{"compound": "Chevrel-phase BaMo₆S₈", "system": "point defect Va(S)⁰ (4-fold site), 30-atom cell, μi = μi(pure element)", "method": "DFT-r2SCAN", "formation energy [eV]": 3.52}
{"compound": "Ta₂W₂CN₃", "space_group": "P3m1, no. 156", "method": "MACE-MPA-0 (machine-learned potential)", "elastic constant C44 [GPa]": 84.77}
{"compound": "B2 cobalt monoaluminide", "space_group": "Pm3̄m, no. 221", "expt.": "a = 2.88 Å (β, B2, CsCl type, phase in Co-Al-W alloys)", "method": "DFT-PBEsol", "lattice constant a [Å]": 2.823}
{"compound": "high-temperature barium metagermanate(001) surface", "system": "film thickness 12.8 Å", "method": "DFT-PBEsol", "calculated smallest direct gap [eV]": 3.540}
{"compound": "GaAl5As5P", "space_group": "Cm", "method": "DFT-r2SCAN", "density of states within about 0.4 eV of the Fermi level [states/eV per atom]": 0.223}
{"compound": "gallium aluminum nitride Ga₃AlN₄", "space_group": "P3m1, no. 156", "system": "point defect Ga(Al)⁰, 32-atom cell, μi = μi(pure element)", "method": "revPBE+D3", "remark": "doubtful: it includes the strain energy of another functional's geometry", "formation energy [eV]": 1.84}
{"compound": "gallium aluminum arsenide GaAlAs₂", "space_group": "Pmc2₁, no. 26", "system": "(010) slab, film thickness 13.8 Å", "method": "DFT-PBEsol", "electron affinity [eV]": 3.91}
{"compound": "WSSe", "system": "point defect N(S) in a sheet, substitution level 1/12", "method": "DFT-HSE06", "calculated widest gap near the Fermi level [eV]": 1.435, "calculated gap between filled and empty levels [eV]": 0.713, "net spin moment of the cell [μB]": 1, "largest spin moment on one atom [μB]": 0.242}
{"compound": "iron mononitride", "space_group": "I4̄m2, no. 119", "system": "biaxially strained by +2.4% in the (001) plane", "method": "DFT (LDA)", "density of states within about 0.4 eV of the Fermi level [states/eV per atom]": 0.664}
{"compound": "HfTi₂N₂O(110) surface", "space_group": "I4mm, no. 107", "system": "film thickness 8.7 Å", "method": "SevenNet-0 (machine-learned potential)", "surface energy [J/m²]": 1.17}
{"compound": "neodymium oxytelluride", "space_group": "I4/mmm, no. 139", "expt.": "a = 4.029, c = 12.793 Å (powder X-ray diffraction)", "method": "DFT-PBEsol", "lattice constant a [Å]": 3.960, "lattice constant c [Å]": 12.62, "density [g/cm³]": 7.523, "mean distance to the nearest neighbour [Å]": 2.522, "shortest distance between two atoms [Å]": 2.293}
{"compound": "alpha-AlF3", "space_group": "R-3c", "system": "(10-10) surface, 7.1 Å film", "method": "DFT-PBE", "ionization potential [eV]": 9.77}
{"compound": "strontium copper iron oxide Sr₃CuFe₂O₆", "space_group": "Pmmm, no. 47", "method": "WC", "density of states within about 0.4 eV of the Fermi level [states/eV per atom]": 0.299, "spin polarisation near the Fermi level [%]": -59.37, "largest spin moment on one atom [μB]": 2.427}
{"compound": "CdZnIn4O8", "space_group": "F-43m", "system": "N substituting for O (next to 1 Cd and 3 In), 6.25% N", "method": "B3LYP", "calculated widest gap near the Fermi level [eV]": 0.999, "calculated gap between filled and empty levels [eV]": 0.000, "net spin moment of the cell [μB]": 1, "largest spin moment on one atom [μB]": 0.508}
{"compound": "RuOCl2", "system": "Fe substituting for Ru in a sheet, under -1% of biaxial strain in its plane, 25% Fe", "method": "RPBE", "remark": "doubtful: the k-mesh, or the interpolation on it, may be too coarse", "work function [eV]": 6.19}
{"compound": "hexagonal zinc telluride", "space_group": "P6₃mc, no. 186", "system": "point defect In(Zn), +0.8% biaxial strain in the (0001) plane, 1/18 doping", "expt.": "ZnTe (P63mc): band gap 2.3 eV (nanostructure, micro-photoluminescence of single nanowires at room temperature)", "method": "HSE03", "calculated widest gap near the Fermi level [eV]": 1.236, "calculated gap between filled and empty levels [eV]": 0.000, "net spin moment of the cell [μB]": 1, "largest spin moment on one atom [μB]": 0.201}
{"compound": "rutile tungsten(IV) oxide(001) surface", "space_group": "P4₂/mnm, no. 136", "system": "film thickness 5.4 Å", "method": "DFT-PBE", "density of states within about 0.2 eV of the Fermi level [states/eV per atom]": 0.189}
{"compound": "W₂MoS₄Se₂", "space_group": "Cm, no. 8", "method": "HSE06@PBE", "calculated band gap [eV]": 1.44}
{"compound": "ZrTa5C6", "space_group": "P-3m1", "system": "neutral C interstitial, 36-atom cell", "method": "DFT-PBE", "largest shift of a host atom [Å]": 0.380}
{"compound": "Cd₂AsBr(112̄0) surface", "space_group": "P3m1, no. 156", "system": "film thickness 4.4 Å", "method": "PBEsol+D3(BJ)", "ionization potential [eV]": 5.59}
{"compound": "Ta2NbVN4", "space_group": "Cm", "system": "neutral V-on-Ta antisite (site 1 of 2), 24-atom cell", "method": "DFT (LDA)", "density of states within about 0.4 eV of the Fermi level [states/eV per atom]": 0.146}
{"compound": "HfSeTe", "space_group": "P3m1", "system": "sheet, 1 layer", "method": "optB88-vdW", "remark": "doubtful: it includes the strain energy of another functional's geometry", "formation energy [eV per atom]": -1.02}
{"compound": "tin monophosphide", "system": "thin (100)-oriented layer, film thickness ~12 Å", "method": "DFT-PBEsol", "density of states within about 0.2 eV of the Fermi level [states/eV per atom]": 0.325}
{"compound": "Ge₅SiN₈", "space_group": "I4̄, no. 82", "system": "point defect Va(Ge)⁰ (site 1 of 2), supercell size: 28 atoms", "method": "DFT-r2SCAN", "net spin moment of the cell [μB]": 4}
{"compound": "hafnium zirconium nitride HfZr₂N₃", "space_group": "I4/mmm, no. 139", "system": "(001) slab, film thickness 13.7 Å", "method": "DFT (LDA)", "work function [eV]": 2.53}
{"compound": "N-phase sodium metaniobate", "expt.": "NaNbO3 (Pbcm): formation enthalpy -1315.9 kJ/mol (298 K)", "method": "DFT (LDA)", "formation energy [eV per atom]": -2.88}
{"compound": "CuAl4", "system": "(001) film, about 12 Å thick ({311} on the underlying cubic axes)", "method": "PBE+D3(BJ)", "work function [eV]": 4.24}
{"compound": "Sb2Se2Te", "space_group": "R3m", "system": "sheet, 2 layers", "method": "PBE+D3(BJ)", "cleavage energy [J/m²]": 0.48}
{"compound": "K₂Na₂OI₂", "space_group": "I4/mmm, no. 139", "method": "DFT-r2SCAN", "lattice constant a [Å]": 5.268, "lattice constant c [Å]": 15.59, "density [g/cm³]": 3.026, "mean distance to the nearest neighbour [Å]": 2.597, "mean distance from I to its nearest neighbour [Å]": 3.125}
{"compound": "Sn₃SiGe₂C₂", "space_group": "P3m1, no. 156", "method": "DFT-PBEsol", "remark": "doubtful: the cell and its end members may not have kept one structure", "energy of mixing from Sn3SiGe4 and Sn3SiC4 in the P3m1 structure [meV/atom]": 52.71}
{"compound": "1T-PtSe2", "space_group": "P-3m1", "expt.": "a = 3.732, c = 5.072 Å (CdI2 type), density 9.53 g/cm³", "method": "PBE+D3(BJ)", "lattice constant a [Å]": 3.772, "lattice constant c [Å]": 4.829, "density [g/cm³]": 9.853, "mean distance to the nearest neighbour [Å]": 2.526, "mean distance from Pt to its 6 nearest neighbours [Å]": 2.526}
{"compound": "gallium aluminum arsenide Ga₂AlAs₃", "space_group": "Imm2, no. 44", "method": "PBE0@PBE", "calculated band gap [eV]": 2.04}